Computed values

DFT-r2SCAN run on magnesium selenide in Pmmn finished: cell volume per atom = 28.0 Å3/atom
DFT-HSE06 run on GaCdSbS in R3m, -0.8% (11-20) biaxial strain finished: relative change in the (11-20) interplanar spacing = 0.523 %
r2SCAN+rVV10 run on stannite-type InMn2CuSe4 in I-42m, -1.5% (001) biaxial strain finished: magnetic moment = 0.00 μB/atom
HISS run on Ag2Pt5Pd in Immm finished: N(E) within ~0.2 eV of EF = 0.602 states/eV per atom
DFT-PBEsol run on ferroelectric LiTaO3 in R3c, +0.8% biaxial strain in the (10-10) plane finished: calculated minimum direct band gap = 3.745 eV; vs expt.: unstrained LiTaO3 (R3c): smallest direct gap 4.9 eV (298 K)
DFT-r2SCAN run on Rh2Cd2Ge in C2/m finished: cell volume per atom = 17.6 Å3/atom
DFT-r2SCAN run on ZrVCoSi2 in I-4m2 finished: N(E) within ~0.4 eV of EF = 0.506 states/eV per atom, spin polarization ratio near the Fermi energy = 42.42 %, largest normal-mode wavenumber at the simulation cell's Brillouin-zone center = 500.7 1/cm, largest single-site spin moment (m_max) = 1.430 Bohr magnetons
AM05 run on NbScSe4 in P2/c finished: N(E) within ~0.4 eV of EF = 0.337 states/eV per atom
SevenNet-0+D3(BJ) (machine-learned potential) run on PtHfS4 in P-3m1 finished: minimum optical phonon frequency ω_min at the Γ point (imaginary modes negative) = 27.90 1/cm
DFT-PBEsol run on Rh2Ta5 in I4/mmm finished: elastic stiffness coefficient c33 = 289.9 GPa, elastic stiffness coefficient c44 = 80.23 GPa, ν (Hill average) = 0.354, longitudinal sound velocity vl (polycrystalline) = 4.453 km s⁻¹, polycrystalline transverse sound velocity = 2.115 km s⁻¹, θD from the mean sound velocity = 277.7 K
DFT-HSE06 run on TiV4C4 in I4/m finished: calculated energy band gap = 0.00 eV
DFT-HSE06 run on Ba2CsF5 in I4/mmm finished: calculated energy band gap = 7.83 eV
TM run on A15 tungsten finished: cell volume per atom = 16.1 Å3/atom; vs expt.: volume 16.42 Å³/atom (diffraction)
EAM (force field) run on alpha-titanium, +1.2% (10-10) biaxial strain finished: strain energy Es = 2.753 meV atom⁻¹, average in-plane stress (tensile positive) = 2.046 GPa
PBEsol+D3(BJ) run on spinel magnesium orthosilicate, ε = +3% along [111], all other strain components zero finished: strain energy Es = 9.033 meV atom⁻¹, axial stress under uniaxial loading (tensile positive) = 10.16 GPa
DFT-HSE06 run on Ti2N2S in I4/mmm finished: elastic stiffness coefficient c13 = 110.1 GPa, elastic stiffness coefficient c33 = 245.1 GPa, elastic stiffness coefficient c44 = 19.29 GPa, ν (Hill average) = 0.372, longitudinal sound velocity vl (polycrystalline) = 8.184 km s⁻¹, polycrystalline transverse sound velocity = 3.692 km s⁻¹
DFT-r2SCAN run on CoCu3Al2 in Cmmm (remark: without LO-TO splitting) finished: ω_max(Γ) = 339 1/cm
PET-MAD-S 1.6 (machine-learned potential) run on Al2VZr in I4/mmm finished: elastic stiffness coefficient c44 = 80.75 GPa, ν (Hill average) = 0.370
DFT-PBEsol run on HfTlS2Cl in P21/m, [010] axis strained uniaxially by +3% (remark: without LO-TO splitting) finished: ω_max(Γ) = 323 1/cm
PET-OMAD-S+D3(BJ) (machine-learned potential) run on Zn3BeTe4 in I-42m, +2% (001) biaxial strain finished: strain energy Es = 4.514 meV atom⁻¹, average in-plane stress (tensile positive) = 1.377 GPa
rev-vdW-DF2 run on Mo3S3Se2Te in Cm (remark: doubtful) finished: electron effective mass m* = 0.65 m_0
DFT-PBEsol run on WPtSrO6 in P312 (remark: without LO-TO splitting) finished: ω_max(Γ) = 746 1/cm
DFT-PBEsol run on Zn2Mg5O7 in I4/mmm, under an applied pressure of 10 GPa (remark: without LO-TO splitting) finished: ω_max(Γ) = 692 1/cm
WC run on CdSnTe2 in R-3m finished: cell volume per atom = 29.3 Å3/atom